First-principles data

When ordered ZnSe0.25Te0.5S0.25 in Cm (+0.8% uniaxial strain along [001]) is calculated with DFT-LDA, the theoretical direct band gap is 0.624 eV.
When 2H-ZnSe (+3% uniaxial strain along [11-20], other dimensions held) is calculated with HSE06 hybrid DFT, the theoretical direct band gap is 2.213 eV, the directionally averaged hole effective mass (harmonic mean) is 0.376 m_0, the strain energy per atom is 6.344 meV per atom and the tension-positive uniaxial stress is 2.856 GPa. Measurements on unstrained ZnSe (phase not stated) find a hole mass of 0.6 m_e (300 K, zincblende and wurtzite not distinguished). Measurements on unstrained ZnSe (wurtzite, P63mc) find a band gap of 2.8 eV.
We ran PBEsol0 on Hf4SnS9Se in P3m1 (at 2 GPa) and found that its theoretical direct band gap is 2.863 eV.
When CsAuS2O8 in P-1 is calculated with r2SCAN meta-GGA, the theoretical direct band gap is 2.290 eV.
When SrCaMgH6 in P3m1 is calculated with HSEsol, the theoretical direct band gap is 4.006 eV and the directionally averaged hole effective mass (harmonic mean) is 0.435 m_0.
We ran DFT-LDA on ordered Cs2CaCl2I0.5Br1.5 in Amm2 and found that its theoretical direct band gap is 4.107 eV.
When CsH in Pm-3m (+3% biaxial strain in the (111) plane) is calculated with HSE06 hybrid DFT, the theoretical direct band gap is 3.533 eV. Experimentally, CsH (Fm-3m) has a band gap of 4.4 eV (at zero pressure).
When PdSBr in C2/m (+1.5% biaxial strain in the (001) plane) is calculated with HSE06 hybrid DFT, the theoretical direct band gap is 1.814 eV.
When Al2GeSe in I-42d (-2.4% biaxial strain in the (001) plane) is calculated with HSE06 hybrid DFT, the theoretical direct band gap is 2.057 eV, the directionally averaged hole effective mass (harmonic mean) is 0.435 m_0, the strain energy per atom is 9.275 meV per atom and the mean biaxial stress (tension positive) is -2.598 GPa.
We ran r²SCAN+D3(BJ) on C26H8Br2F14N2O4 in P-1 and found that its theoretical direct band gap is 1.956 eV.
We ran WC on Rb2LiAgBr2Cl2 in Pmm2 and found that its theoretical direct band gap is 3.159 eV.
When 6H-Ba3SrTa2O9 is calculated with DFT (PBEsol), the theoretical direct band gap is 4.191 eV.
We ran DD-RSH-CAM on Mg6TiSe8 in Fm-3m and found that its theoretical direct band gap is 2.443 eV and its median of the optical transition energies is 7.016 eV.
When Na3Mn2BiO6 in C2 (+0.75% biaxial strain in the (001) plane) is calculated with HSE06 hybrid DFT, the theoretical direct band gap is 2.429 eV and the highest spin magnetic moment among all atomic sites is 3.756 μB.
When C6H9N5Pd in P-1 (at 2 GPa) is calculated with rVV10, the theoretical direct band gap is 2.802 eV.
When TeI4 in I4_1/amd (+2.4% biaxial strain in the (001) plane) is calculated with rev-vdW-DF2, the theoretical direct band gap is 1.462 eV.
We ran DFT (PBEsol) on ordered AlGaS2.5Se0.5 in C2 (+0.75% biaxial strain in the (001) plane) and found that its theoretical direct band gap is 1.271 eV.
When SnWO5 in C2 (+1% uniaxial strain along [010]) is calculated with evGW@r²SCAN, the theoretical direct band gap is 4.850 eV.
We ran r2SCAN meta-GGA on ordered Ba0.25Sr0.75O2 in Pmm2 (+2.25% shear strain between [001] and [100]) and found that its theoretical direct band gap is 3.216 eV.
When MgZn4S4Se in Imm2 is calculated with PBE0, the theoretical direct band gap is 3.891 eV.
When Zr2SiGeO8 in I-4m2 is calculated with DSH, the theoretical direct band gap is 8.074 eV.
We ran TPSSh on HgN6 in P21/c and found that its theoretical direct band gap is 3.375 eV.
When CsGaSe3 in Cc (+4.5% shear strain between [100] and [010]) is calculated with HSE06 hybrid DFT, the theoretical direct band gap is 2.899 eV, the strain energy per atom is 1.310 meV per atom and the shear stress component is 0.295 GPa. As measured, CsGaSe3 (P21/c) has an optical gap of 2.17 eV (at an unstated temperature, by diffuse reflectance, on a powder).
When Li6PO5I in F-43m (+3% biaxial strain in the (001) plane) is calculated with GW (G0W0 from HSE06), the theoretical direct band gap is 8.086 eV.
When ordered Hg0.2Mg0.8S in I-4 (+4.5% uniaxial strain along [110]) is calculated with HSE12, the theoretical direct band gap is 3.639 eV.
We ran DFT-LDA on BaCdSeTe in R3m and found that its theoretical direct band gap is 0.957 eV.
We ran DFT (PBEsol) on LuScO3 in R3m and found that its theoretical direct band gap is 3.326 eV.
We ran TPSS on Ca5P8 in C2/m (+2% biaxial strain in the (001) plane, other dimensions held) and found that its theoretical direct band gap is 1.341 eV.
We ran LC-ωPBE on Ag2GeS3 in Cmc2_1 (-3.6% uniaxial strain along [010]) and found that its theoretical direct band gap is 6.889 eV. Experiment gives unstrained Ag2GeS3 (Cmc21) a smallest direct gap of 2.13 eV (powder, UV-vis diffuse reflectance).
We ran PBE0 on Cs2ZnSnTeSe3 in Cm and found that its theoretical direct band gap is 3.155 eV.
When CaTiF6 in Fm-3m (+2% biaxial strain in the (001) plane) is calculated with DFT-LDA, the theoretical direct band gap is 4.742 eV.
When ordered Zn0.875Hg0.125Se0.875Te0.125 in P3m1 (-1% uniaxial strain along [0001]) is calculated with HSE06 hybrid DFT, the theoretical direct band gap is 1.192 eV, the strain energy per atom is 0.833 meV per atom and the tension-positive uniaxial stress is -0.949 GPa.